Calculated properties

hybrid DFT (HSE06) predicts that LiO8Pa3 [C2, no. 5] has a ΔE_f of -3.60 eV atom⁻¹. r2SCAN+rVV10 gives PdSbTi [F-43m, no. 216] (without spin polarization) a ΔE_f of -0.53 eV atom⁻¹. r2SCANh predicts that Cu3SbSe4 [Pmn21, no. 31] has a ΔE_f of -0.26 eV atom⁻¹. When Cu3SbSe4 (I-42m) is measured, the formation enthalpy is -178 kJ/mol, or -0.231 eV per atom (at 298 K, by electromotive force measurements). DFT (r2SCAN) predicts that SrS3 [Aea2] has a total magnetic moment per atom of 0.00 μB/atom.